Simulation summary

optB86b-vdW predicts that L10 PtFe (space group P4/mmm) (remark: not the ground state) has a magnetization M of 0.0 μB per atom. In experiments on it, the net moment is 1.7 μB/atom.
PBE+U predicts that Y2Ag3CrF12 (space group P3) has a magnetization M of 0.2 μB per atom.